Calculated properties

CaPbCl₄ (space group R-3m), SL with (m, n) = (1, 1) | SevenNet-l3i5 (machine-learned potential) | shear modulus (Hill average): 9.86 GPa | Young's modulus (Hill average): 27.28 GPa | Poisson's ratio (Hill average): 0.384 | longitudinal speed of sound in a polycrystal: 3.659 km/s | transverse speed of sound in a polycrystal: 1.590 km/s | elastic Debye temperature: 176.9 K
Sc₂ZrAs₂SeS (space group Pmmm), SL with (m, n) = (1, 1) | MACE-MPA-0 (machine-learned potential) | shear modulus (Hill average): 46.85 GPa | Young's modulus (Hill average): 117.1 GPa | highest zone-centre vibration of the computed cell: 264.2 cm⁻¹ | Poisson's ratio (Hill average): 0.249 | longitudinal speed of sound in a polycrystal: 5.430 km/s | transverse speed of sound in a polycrystal: 3.138 km/s
ordered Mg₀.₂₅Cd₀.₂₅Zn₀.₅Te (space group P3m1), SL with (m, n) = (1, 1) | PET-OMAD-S (machine-learned potential) | shear modulus (Hill average): 16.42 GPa | Young's modulus (Hill average): 43.57 GPa | elastic constant C11: 63.87 GPa | elastic constant C12: 33.30 GPa | elastic constant C13: 25.53 GPa | elastic constant C33: 81.23 GPa
ordered Hf₀.₂₅Zr₀.₂₅Ti₀.₅N (space group Cm), SL with (m, n) = (1, 1) | MACE-MPA-0 (machine-learned potential) | shear modulus (Hill average): 128.3 GPa | Young's modulus (Hill average): 328.4 GPa | highest zone-centre vibration of the computed cell: 580.9 cm⁻¹ | Poisson's ratio (Hill average): 0.280 | longitudinal speed of sound in a polycrystal: 7.226 km/s | transverse speed of sound in a polycrystal: 3.996 km/s
DyLuPt₂Bi₂ (space group P-4m2), SL with (m, n) = (1, 1) | SevenNet-l3i5 (machine-learned potential) | shear modulus (Hill average): 29.50 GPa | Young's modulus (Hill average): 79.65 GPa
ordered In₀.₅Ga₀.₅S₀.₂₅Se₀.₇₅ (space group P3m1) | PET-OMat-S+D3(BJ) (machine-learned potential) | shear modulus (Hill average): 16.02 GPa | Young's modulus (Hill average): 40.61 GPa | elastic constant C11: 74.19 GPa | elastic constant C12: 22.14 GPa | elastic constant C13: 10.13 GPa | elastic constant C33: 42.21 GPa
CsSnCl₂Br perovskite (space group P4/mmm) | PET-OMat-S (machine-learned potential) | shear modulus (Hill average): 8.97 GPa | Young's modulus (Hill average): 23.50 GPa | elastic constant C11: 47.13 GPa | elastic constant C12: 9.39 GPa | elastic constant C13: 7.20 GPa | elastic constant C33: 43.91 GPa
zinc blende AlSb | GGA-PBEsol | shear modulus (Hill average): 28.74 GPa | Young's modulus (Hill average): 73.19 GPa | elastic constant C11: 80.40 GPa | elastic constant C12: 40.58 GPa | elastic constant C44: 36.75 GPa [measured: shear modulus = 31.9 GPa, Young's modulus = 83 GPa (polycrystal, 298 K), C11 = 89.4 GPa (ZnS type, single crystal, adiabatic), C12 = 43.4 GPa (cubic), C44 = 40.7 GPa (cubic)]
AlInGa₄P₆ (space group P3m1), SL with (m, n) = (1, 1) | MACE-MPA-0 (machine-learned potential) | shear modulus (Hill average): 39.57 GPa | Young's modulus (Hill average): 101.8 GPa | elastic constant C11: 137.4 GPa | elastic constant C12: 53.08 GPa | elastic constant C13: 45.82 GPa | elastic constant C33: 148.6 GPa
MgScAu₆ (space group P-6m2), SL with (m, n) = (1, 1) | MACE-MPA-0 (machine-learned potential) | shear modulus (Hill average): 30.06 GPa | Young's modulus (Hill average): 82.70 GPa | highest zone-centre vibration of the computed cell: 195.4 cm⁻¹ | Poisson's ratio (Hill average): 0.375 | longitudinal speed of sound in a polycrystal: 3.249 km/s | transverse speed of sound in a polycrystal: 1.451 km/s
TaMoW₆ (space group R-3m), SL with (m, n) = (1, 1) | PET-OMAD-S (machine-learned potential) | shear modulus (Hill average): 108.9 GPa | Young's modulus (Hill average): 288.7 GPa | elastic constant C11: 421.1 GPa | elastic constant C12: 204.1 GPa | elastic constant C13: 201.2 GPa | elastic constant C33: 426.0 GPa
PdPtGeSi (space group Pc), SL with (m, n) = (2, 2) | MACE-MPA-0 (machine-learned potential) | shear modulus (Hill average): 50.62 GPa | Young's modulus (Hill average): 135.8 GPa | Poisson's ratio (Hill average): 0.342 | longitudinal speed of sound in a polycrystal: 4.461 km/s | transverse speed of sound in a polycrystal: 2.187 km/s | elastic Debye temperature: 291.5 K